PET-OMat-S+D3(BJ) (machine-learned potential) predicts that Sb<sub>6</sub>S<sub>3</sub>Se<sub>2</sub>Te<sub>4</sub> (Cm) has a lowest optical phonon frequency at Γ (imaginary shown as negative) of 33.47 cm^-1. AM05 gives Cu2Sb-type AlMnGe (-2% uniaxial strain along [001]) a density of states N(E) averaged over approximately E<sub>F</sub> ± 0.2 eV of 0.554 states/eV per atom, a spin polarization near the Fermi level of -14.40 % and a maximum spin magnetic moment on a single atom of 2.061 μ_B. In experiments on unstrained AlMnGe (P4/nmm), the ordered moment is 1.4 μB (powder, for Mn, neutron diffraction). PBEsol gives AlZnPS (R3m) a mean atomic volume of 20 Å^3/atom. SCAN+rVV10 predicts that Cd<sub>3</sub>Ba<sub>2</sub>Ge (R-3m) has a density of states N(E) averaged over approximately E<sub>F</sub> ± 0.2 eV of 0.628 states/eV per atom. PBEsol gives K4CdAs2 (R-3m) a reciprocal of the direction-averaged inverse hole effective mass of 1.876 m₀, a Hill-averaged shear modulus G<sub>H</sub> of 7.82 GPa, an aggregate Young's modulus Y (VRH) of 20.16 GPa, an elastic modulus C<sub>11</sub> of 28.68 GPa and an elastic modulus C<sub>12</sub> of 9.34 GPa. PET-OMAD-S (machine-learned potential) predicts that Rb2K2BeAsP (R3m) has a Hill-averaged shear modulus G<sub>H</sub> of 5.77 GPa, an aggregate Young's modulus Y (VRH) of 15.52 GPa, a maximum phonon frequency at Γ (simulation cell) of 822.5 cm^-1, a ΔE<sub>mix</sub> vs. R-3m Rb<sub>2</sub>K<sub>2</sub>BeAs<sub>2</sub> and R-3m Rb<sub>2</sub>K<sub>2</sub>BeP<sub>2</sub> of -0.002 meV per atom, a Hill-averaged Poisson ratio of 0.343 and an aggregate compressional wave velocity V<sub>P</sub> of 3.107 km/s. PBEsol predicts that RuW (P-1) (remark: doubtful: it relaxed to a cell whose proportions differ from the given one's by over 8%) has a density of states N(E) averaged over approximately E<sub>F</sub> ± 0.4 eV of 0.783 states/eV per atom, a direction-averaged Drude plasma frequency of 5.460 eV and an orientation-averaged ρλ product of 9.261 10⁻¹⁶ Ω m². PBEsol predicts that Ca4O3S (I-42m) (at 12 GPa) has a low-frequency dielectric constant of 10. PBEsol predicts that BeHgCd2S4 (R3m) has a reciprocal of the direction-averaged inverse hole effective mass of 0.295 m₀, a Hill-averaged shear modulus G<sub>H</sub> of 17.80 GPa, an aggregate Young's modulus Y (VRH) of 48.88 GPa, an elastic modulus C<sub>11</sub> of 80.14 GPa and an elastic modulus C<sub>12</sub> of 48.25 GPa. r2SCAN gives Mo<sub>4</sub>TaTi (Cmmm) an EPC constant λ of 0.241 and a conduction-electron mean free path at 300 K of 14.86 nm. r2SCAN gives β-Y2Si2O7 (C2/m) an elastic-constant Debye temperature T<sub>D</sub> of 559.7 K. r2SCAN+rVV10 predicts that NiSrGeN (P4/nmm) (remark: doubtful) has a density of states N(E) averaged over approximately E<sub>F</sub> ± 0.2 eV of 0.262 states/eV per atom. PBEsol predicts that Mg<sub>3</sub>CdS<sub>2</sub>Te<sub>2</sub> (Pm) (+1.5% biaxial strain in the (001) plane) has a mean atomic volume of 28 Å^3/atom. r2SCAN gives Pt<sub>2</sub>Cs<sub>4</sub>S<sub>2</sub>TeSe (Cm) (at 6 GPa) a longest Se bond length in the first coordination shell of 2.470 Å and a volumetric change of -13.78 %. SevenNet-l3i5 (machine-learned potential) gives Ca2V2O7 (P-1) (+2% biaxial strain in the (001) plane, other dimensions held) an E(ε) − E(0) of 6.409 meV per atom and an average in-plane normal stress (+ tensile, − compressive) of 3.559 GPa. r2SCAN gives IrCo2Al3 (Cmmm) a calculated density of 8.959 g/cm^3, a mean nearest-neighbor separation of 2.458 Å, an a of 4.084 Å, a lattice parameter b of 12.20 Å, a c lattice constant of 2.909 Å and an average Co-site bond length (8 nearest neighbors) of 2.489 Å.